First-principles data

MnCaF4 in I4/mcm, (001) plane strained biaxially by +1.2%
functional: PBE
strain normal to the (001) plane: -0.574 %

C2Si3 in C2/m
functional: PBEsol
energy of formation: 0.30 eV per atom

HfSi5C6 in P3m1
functional: r2SCAN
mean electron mass: 1.30 electron masses

ZnMgAl4O8 in F-43m, (111) plane strained biaxially by +2%
functional: HSE06@PBE
computed band gap: 5.70 eV

GeHf2O6 in C222, at 1 GPa
functional: PBEsol
mean electron mass: 0.62 electron masses

β-GaInO3, (001) plane strained biaxially by +1.6%
functional: PET-OMat-S (machine-learned potential)
volume: 13.1 Å³ per atom
observed: unstrained GaInO3 (P63/mmc): volume = 11.42 Å³/atom (diffraction)

Ruddlesden-Popper ZrSr2O4, P = 4 GPa
functional: PET-OMat-S (machine-learned potential)
elastic constant C44: 63.56 GPa
Poisson's ratio (Hill average): 0.272
longitudinal speed of sound in a polycrystal: 6.732 km/s
transverse speed of sound in a polycrystal: 3.766 km/s
elastic Debye temperature: 502.8 K

Zr2HfN3 in P-3m1, in the unit cell of HfTi2N3
functional: PBEsol
density of states within about 0.4 eV of the Fermi level: 0.248 states/eV per atom